Calculated properties

Calculations on CdSbO2F (P21/m) (+1% uniaxial strain along [010]) with rev-vdW-DF2 yield a calculated Eg^dir of 2.212 eV. Calculations on SbSeI (P6_3mc, #186) with QSGW yield a calculated Eg^dir of 2.092 eV. With PBE0, we obtain for Sn2TiO4 (P4_2/mbc, #135) ((001) plane strained biaxially by +4.5%, remaining dimensions unchanged) a calculated Eg^dir of 3.027 eV. In experiments on unstrained Sn2TiO4 (P42/mbc), the band gap is 1.5 eV (powder, surface photovoltage spectroscopy). With LDA, we obtain for C13H16Ru (P-1, #2) a calculated Eg^dir of 3.121 eV. With OFR2, we obtain for alpha-SnSe (Pnma) (+3.38% shear strain between [010] and [001]) a calculated Eg^dir of 1.009 eV. Measurements on unstrained SnSe (orthorhombic layered, Pnma) find a smallest direct gap of 1.06 eV (single crystal, 300 K, spectroscopic ellipsometry). With r2SCANh, we obtain for Sr3Hf2S7 (I4/mmm, #139) (lattice parameters set to Ba3Hf2S7 values) a calculated Eg^dir of 2.006 eV. With HSE06, we obtain for Cu2HgGeS2Te2 (C2) a calculated Eg^dir of 0.654 eV. With vdW-DF3-opt1, we obtain for GeAs4S7 (P-3m1, #164) a calculated Eg^dir of 0.597 eV. With MGGAC, we obtain for SPF3 (Pnma) a calculated Eg^dir of 4.063 eV. Calculations on C22H8NiO6S12 (P2_1/c, #14) with MGGAC yield a calculated Eg^dir of 0.606 eV. Calculations on C8H6BrN (P-1, #2) with r2SCANh yield a calculated Eg^dir of 4.479 eV. Calculations on Mg2SnSe4 (Fd-3m, #227) with MN15 yield a calculated Eg^dir of 2.034 eV. Calculations on BaAg2SnTeS2Se (P1, #1) with HSE06 yield a calculated Eg^dir of 1.454 eV. With GW (G₀W₀@r2SCAN), we obtain for Ga8TeSe4S3 (P3m1, #156) (under biaxial strain of -1.6% in the (0001) plane) a calculated Eg^dir of 1.477 eV. With HSE06, we obtain for Cs2SrClI3 (Immm, #71) a calculated Eg^dir of 4.864 eV. With optB88-vdW, we obtain for Ag4Ga4S6TeSe (P1, #1) a calculated Eg^dir of 0.910 eV. Calculations on beta-GaN (ε_[110] = +0.8%, uniaxial) with CAM-B3LYP yield a calculated Eg^dir of 6.019 eV, a strain energy Es of 0.693 meV per atom and a uniaxial tensile stress (negative in compression) of 2.552 GPa. Experimentally, unstrained GaN (zincblende, F-43m) has a band gap of 3.3 eV (0 K). With HSE06, we obtain for HfTiSi2O8 (I-4m2) (on the lattice of HfSnSi2O8) a calculated Eg^dir of 4.111 eV. With DD-PBE0, we obtain for ScInGaAlSe6 (R3) a calculated Eg^dir of 1.632 eV. Calculations on SrNiSO6 (P312, #149) with GW (G₀W₀@PBE) yield a calculated Eg^dir of 2.404 eV. Calculations on Pb2CdSnTe4 (R-3m, #166) with HISS yield a calculated Eg^dir of 1.021 eV and a hole conductivity effective mass (directional harmonic mean) of 0.209 m0. With GW (G₀W₀@r2SCAN), we obtain for B2SbAs (Cm, #8) a calculated Eg^dir of 1.321 eV. With HSE06, we obtain for TeOBr4 (I4/m) (on the lattice of WOBr4) a calculated Eg^dir of 1.030 eV. Calculations on SbGa3Se4Te2 (Cm) (+0.8% uniaxial strain along [100]) with HSE06 yield a calculated Eg^dir of 1.853 eV. With HSE06, we obtain for RbPbGeO3F (P-6m2, #187) a calculated Eg^dir of 4.370 eV. Calculations on C2H4Sb4 (Cc, #9) with LDA yield a calculated Eg^dir of 1.226 eV. Calculations on C5H3At2N (Fmm2, #42) (lattice parameters set to C5H3I2N values) with r2SCAN+rVV10 yield a calculated Eg^dir of 3.105 eV. Calculations on C8H4Cr2Se8P2 (Cmce, #64) with mBEEF yield a calculated Eg^dir of 1.095 eV. Calculations on MgLa2TiO6 (R-3, #148) with WC yield a calculated Eg^dir of 3.369 eV. With AK13, we obtain for RbCaH3 (Pm-3m, #221) (under biaxial strain of +1.6% in the (001) plane) a calculated Eg^dir of 6.013 eV. Calculations on Mg2V2O7 (P-1) (-3% biaxial strain in the (001) plane) with r2SCAN+D3(BJ) yield a calculated Eg^dir of 3.564 eV. Calculations on CsNaLiSb (P2_1/m, #11) with HSE06 yield a calculated Eg^dir of 1.664 eV and a hole conductivity effective mass (directional harmonic mean) of 1.535 m0.